| Formula | Space group | System | Theory | Remark | Result | experiment |
|---|---|---|---|---|---|---|
| orthorhombic tridymite (O<sub>2</sub>Si) | C222<sub>1</sub> | - | HSE06+BSE | - | lowest direct exciton binding energy 1.368 eV; n(589 nm) with excitonic effects 1.536 | O2Si (quartz, P3121): refractive index 1.5442 (at 589 nm, 293 K); O2Si (α-quartz, P3121): exciton binding energy 0.6 eV (single crystal, approximate, absorption edge minus first exciton peak) |
| BaSn2O3 | C2/c | - | r2SCAN meta-GGA | - | cell volume per atom 20.9 Å^3/atom | - |
| Pd<sub>6</sub>Au<sub>5</sub>Ag intermetallic | P2/m | - | rev-vdW-DF2 | doubtful: it includes the strain energy of another functional's geometry | E<sub>f</sub> -0.06 eV per atom | - |
| Mo<sub>2</sub>WPt<sub>6</sub>Cu<sub>3</sub> intermetallic | Cmmm | ε<sub>biax</sub> = -1% in the (001) plane | PET-OMat-S (machine-learned potential) | - | cell volume per atom 14.5 Å^3/atom | - |
| Ta<sub>5</sub>Au<sub>7</sub> intermetallic | C2/m | - | DFT-LDA | - | N(E) within ~0.4 eV of E<sub>F</sub> 0.716 states/eV per atom | - |
| La | I4/mmm | - | PBEsol+D3 | - | cell volume per atom 31.8 Å^3/atom | La (Fm-3m): volume 37.03 Å³/atom (diffraction) |
| Al<sub>2</sub>AuCo<sub>2</sub>FeTi<sub>2</sub> | P-4m2 | - | DFT (PBEsol) | not the ground state | stiffness matrix element C13 170.4 GPa; stiffness matrix element C33 223.9 GPa; stiffness matrix element C44 114.0 GPa; maximum site-projected spin moment 1.050 μB; Voigt-Reuss-Hill Poisson ratio ν<sub>VRH</sub> 0.321; longitudinal sound velocity v<sub>l</sub> (polycrystalline) 5.854 km s⁻¹ | - |
| GeSi13 | Cm | -0.8% uniaxial strain along [010] | r2SCAN meta-GGA | - | cell volume per atom 20.2 Å^3/atom | - |
| AgTlTe2 | I-42d | - | r2SCAN meta-GGA | - | G<sub>Hill</sub> 12.42 GPa; VRH Young's modulus 33.59 GPa; stiffness matrix element C11 47.12 GPa; stiffness matrix element C12 33.25 GPa; stiffness matrix element C13 33.19 GPa; stiffness matrix element C33 47.91 GPa | - |
| MgO<sub>6</sub>Si<sub>2</sub>Zn | P3m1 | - | DFT (PBEsol) | - | electron band mass 0.31 m_0 | - |
| Y<sub>3</sub>TaO<sub>7</sub> (yttrium tantalum oxide) | Cmcm | - | HSE06 hybrid DFT | - | cell volume per atom 13.1 Å^3/atom | Y3TaO7 (C2221): volume 13.17 Å³/atom (diffraction) |
| IrNi7 | Fm-3m | +3% uniaxial strain along [001] | DFT-LDA | - | N(E) within ~0.2 eV of E<sub>F</sub> 1.896 states/eV per atom; near-E<sub>F</sub> spin polarization -41.84 %; maximum site-projected spin moment 0.724 μB | - |
| ScGaGe | Cmcm | - | PET-MAD-S 1.6 (machine-learned potential) | - | G<sub>Hill</sub> 43.07 GPa; VRH Young's modulus 110.3 GPa; Voigt-Reuss-Hill Poisson ratio ν<sub>VRH</sub> 0.280; longitudinal sound velocity v<sub>l</sub> (polycrystalline) 4.973 km s⁻¹; S-wave velocity of the polycrystalline material 2.747 km s⁻¹; Θ<sub>D</sub> (elastic) 346.7 K | - |
| GeSi<sub>5</sub> | P2/c | +3% (001) biaxial strain, out-of-plane dimension fixed | HSE06 hybrid DFT | - | calculated E<sub>g</sub> (direct) 0.891 eV; directionally averaged hole effective mass (harmonic mean) 0.190 m_0; energy relative to the unstrained structure 23.99 meV/atom; mean in-plane stress σ<sub>∥</sub> (positive = tensile) 5.866 GPa | - |
| Ba<sub>2</sub>MgO<sub>6</sub>Se | Fm-3m | - | HSE06 hybrid DFT | - | calculated E<sub>g</sub> (direct) 2.598 eV; median ħω of optical transitions 11.31 eV | - |
| O<sub>2</sub>SbTi<sub>3</sub> | P-3m1 | at 9 GPa | r2SCAN meta-GGA | - | N(E) within ~0.2 eV of E<sub>F</sub> 0.748 states/eV per atom | - |
| Kr | P63/mmc | - | r2SCAN+D3(BJ) | - | calculated E<sub>g</sub> (direct) 8.045 eV | Kr (solid, Fm-3m): band gap 11.61 eV |
| Si | Ia-3 | +3.6% uniaxial strain along [001] | LDA (VWN) | - | calculated band gap 0.00 eV | unstrained Si (Ia-3): band gap 0.03 eV (far-infrared transmission) |
| IrIn<sub>2</sub> intermetallic | Fm-3m | with the lattice vectors of IrPb<sub>2</sub> | BEEF-vdW | - | stiffness matrix element C44 23.69 GPa; Voigt-Reuss-Hill Poisson ratio ν<sub>VRH</sub> 0.253; longitudinal sound velocity v<sub>l</sub> (polycrystalline) 2.796 km s⁻¹; S-wave velocity of the polycrystalline material 1.608 km s⁻¹; Θ<sub>D</sub> (elastic) 179.9 K | - |
| ZrMoSn<sub>2</sub>S<sub>8</sub> (zirconium molybdenum tin sulfide) | C2/m | uniaxial [100] strain of +2.4% | rMGGAC | - | N(E) within ~0.4 eV of E<sub>F</sub> 0.434 states/eV per atom | - |
| Zr4S2Se5Te | P3m1 | - | rev-vdW-DF2 | - | cell volume per atom 25.0 Å^3/atom | - |
| Ti<sub>5</sub>NbIr<sub>6</sub> intermetallic | Immm | - | HSE06 hybrid DFT | - | E<sub>f</sub> -1.02 eV per atom | - |
| Ba<sub>2</sub>FeCu<sub>3</sub>Ga<sub>10</sub> intermetallic | Cm | - | HSE06 hybrid DFT | - | cell volume per atom 18.8 Å^3/atom | - |
| BaAl<sub>4</sub> intermetallic | I4/mmm | - | vdW-DF-C09 | - | N(E) within ~0.2 eV of E<sub>F</sub> 0.281 states/eV per atom | - |